Simulation summary

Lu₂Ni₂GeSi in #187 was studied in HSE06, where its density of states within about 0.2 eV of the Fermi energy equals 0.492 states/eV per atom.
Sr₂Ir₂GaGe in #99 was studied in vdW-DF3-opt1, where its density of states within about 0.2 eV of the Fermi energy equals 0.525 states/eV per atom.
Within PBEsol, chalcopyrite CuInSe₂ ((110)-plane biaxial strain: +2.4%, cell clamped out of plane) is found to have a minimum optical phonon frequency ω_min at the Γ point (imaginary modes negative) of 60.85 cm⁻¹.
Sn₃SeS₅ in #146 (under uniaxial strain of -1.5% in the [11-20] direction) was studied in r2SCAN+D3(BJ), where its energy relative to the unstrained structure equals 2.016 meV/atom and its uniaxial stress (tension positive) equals -1.832 GPa.
Within TASK, cubic diamond (C) (under biaxial strain of +3% in the (110) plane) is found to have a calculated energy gap of 3.97 eV. Experiment gives unstrained C (diamond, Fd-3m) a band gap of 5.5 eV (300 K).
tetrataenite (NiFe) (+3% uniaxial deformation along [100], cell otherwise fixed) was studied in optPBE-vdW (remark: without LO-TO splitting), where its highest optical phonon frequency at Γ equals 266 cm⁻¹.
InCu2Sb in Pmmm was studied in LDA, where its average volume per atom equals 18.5 Å³/atom.
CuScS2 in I-42d (+2.25% shear strain between [001] and [110]) was studied in DD-PBE0, where its calculated minimum direct band gap equals 2.286 eV. Measurements on unstrained CuScS2 (P3m1) find a smallest direct gap of 2.3 eV (optical absorption).